Calculated properties

Task: estimate the PET-OMat-S (machine-learned potential) result for ordered PbSe$_{0.5}$Te$_{0.5}$ [R3m] (remark: doubtful: it relaxed to a cell whose proportions differ from the given one's by over 8%).
Answer: V/N 42.9 Å3/atom

Q: What does PBE give for Ti3Nb2C2N3 [R3m]?
A: The V/N is 10.3 Å3/atom.

Q: What does PBEsol give for In3GaAs4 [P3m1]?
A: The V/N is 26.8 Å3/atom.

Task: estimate the PBE result for ZrTa3Nb4N8 [P3m1] (at 9 GPa).
Answer: V/N 10.6 Å3/atom

Q: What does MACE-MPA-0 (machine-learned potential) give for V$_{2}$SiN$_{2}$S$_{2}$ [P-6m2] (-0.8% (0001) biaxial strain)?
A: The V/N is 11.6 Å3/atom.

Q: What does BLYP give for B2 TiZn?
A: The V/N is 16.2 Å3/atom.

Q: What does PET-MAD-S 1.6 (machine-learned potential) give for InGaAlN$_{3}$ [Cm] (+1.2% uniaxial deformation along [100])?
A: The V/N is 12.3 Å3/atom.

Task: estimate the PET-OMat-S (machine-learned potential) result for Li$_{3}$Zn$_{2}$SbO$_{6}$ [C2/m].
Answer: V/N 10.0 Å3/atom

Task: estimate the PBEsol result for ordered Mg$_{0.5}$Zn$_{0.5}$S$_{0.5}$Se$_{0.5}$ [P3m1].
Answer: V/N 22.4 Å3/atom

As measured, PbSnO3 (Fd-3m) has a volume of 15.39 Å³/atom (diffraction).
Task: estimate the PBE result for cubic perovskite PbSnO3 [Pm-3m].
Answer: V/N 14.3 Å3/atom

Q: What does rVV10 give for CuGeO$_{2}$ [P4/nmm]?
A: The V/N is 14.6 Å3/atom.

Task: estimate the SevenNet-l3i5 (machine-learned potential) result for VAu4 [I4/m] (+1.2% biaxial strain in the (110) plane).
Answer: V/N 17.5 Å3/atom